Within GGA-PBEsol, tetragonal Co2LaB2 [I4/mmm] (+3% uniaxial strain along [001], other dimensions held) is found to have a resistivity times mean free path, ρλ (along c) of 11.51 10⁻¹⁶ Ω m², an energy relative to the unstrained cell of 6.794 meV/atom and a uniaxial stress, positive in tension of 5.545 GPa. Pb2SnSSe2 [I4mm] was studied in LAK, where its mean electron effective mass equals 0.24 m_e. In experiments on Ge (Fd-3m), the volume is 22.63 Å³/atom (diffraction). 2H-germanium was studied in GGA-PBE, where its volume equals 23.9 Å³/atom. Within GGA-PBEsol, L12 Pd3Ti is found to have a bulk modulus of 208 GPa. Within GGA-PBE, zinc-blende AlP [F-43m] (-1.5% biaxial strain in the (001) plane) is found to have an energy relative to the unstrained cell of 3.839 meV/atom and a mean in-plane stress, positive in tension of -1.995 GPa. tetragonal W2Ti [I4/mmm] was studied in r²SCAN+rVV10, where its calculated band gap equals 0.00 eV. Within GGA-PBEsol, Mo2PtCu [P4mm] is found to have a formation energy of 0.03 eV/atom. hexagonal SnNaP [P63mc] was studied in GGA-PBEsol, where its shear modulus (Hill average) equals 20.39 GPa, its Young's modulus (Hill average) equals 50.83 GPa, its elastic constant C11 equals 82.87 GPa, its elastic constant C12 equals 20.55 GPa and its elastic constant C13 equals 16.12 GPa.